Computed values

crystal & symmetry & case & method & remark & result & experimental value \\
\hline
cubic VSi & Fm$\bar{3}$m & - & DFT (LDA) & - & density 4.771 g/cm³; mean distance to the nearest neighbour 2.396 Å; lattice constant a 4.792 Å; mean distance from the Si site to its 6 nearest neighbours 2.396 Å & - \\
monoclinic CdZnSeTe & Pm & - & DFT-PBE & - & lattice constant a 7.131 Å; lattice constant b 4.359 Å; lattice constant c 7.607 Å; density 5.399 g/cm³; mean distance to the nearest neighbour 2.597 Å; β of the conventional cell 90.49 ° & - \\
rhombohedral Hf$_{3}$Zr$_{2}$N$_{5}$ & R$\bar{3}$m & - & DFT-PBEsol & - & lattice constant a 3.192 Å; lattice constant c 39.18 Å; density 11.36 g/cm³; mean distance to the nearest neighbour 2.241 Å; shortest distance from Zr to its first shell of neighbours 2.289 Å; longest distance from Zr to its first shell of neighbours 2.296 Å & - \\
monoclinic LaYO$_{3}$ (lanthanum yttrium oxide) & Cm & - & DFT-PBEsol & - & calculated band gap 3.39 eV & - \\
orthorhombic InGaSTe & Fmmm & at 1 GPa & AM05 & - & calculated band gap 0.00 eV & - \\
B1 scandium nitride & - & +1.12% shear strain between [110] and [001] & PW91 & - & lowest optical phonon at the zone centre (negative if imaginary) 287.4 cm⁻¹ & - \\
trigonal Hf$_{4}$SSe$_{6}$Te & P3m1 & +3% uniaxial strain along [1-100] & PBE+D3(BJ) & - & volume 24.8 Å³ per atom & - \\
TaSbO5 & Cmmm & - & DFT-PBEsol & - & energy of formation -1.75 eV per atom & - \\
tetragonal Pb$_{2}$In & I4/mmm & - & DFT-PBEsol & - & density 10.19 g/cm³; mean distance to the nearest neighbour 3.355 Å; lattice constant a 4.099 Å; lattice constant c 10.27 Å; mean distance from the Pb site to its 14 nearest neighbours 3.585 Å & - \\
La2TiScO6 & P4/mmm & - & SevenNet-0 (machine-learned potential) & - & volume 12.9 Å³ per atom & - \\
tetragonal Hf$_{2}$AgIn & P4mm & - & DFT-PBEsol & - & volume 20.3 Å³ per atom & - \\
rhombohedral Fe$_{2}$CoPt & R3m & - & DFT-PBE & - & volume 12.9 Å³ per atom & - \\
monoclinic BiGaSe$_{2}$Te & Cm & - & DFT-r2SCAN & doubtful: it includes the strain energy of another functional's geometry & energy of formation -0.43 eV per atom & - \\
GeBi$_{2}$Te$_{4}$ & - & nanosheet & DFT-PBE & - & calculated band gap 1.00 eV & - \\
Ga3AlAs2Sb2 & Pmm2 & - & SevenNet-0 (machine-learned potential) & without LO-TO splitting & top optical phonon 307 cm⁻¹ & - \\
fcc magnesium & - & - & DFT-r2SCAN & - & volume 22.5 Å³ per atom & Mg (P63/mmc): volume 23.79 Å³/atom (diffraction) \\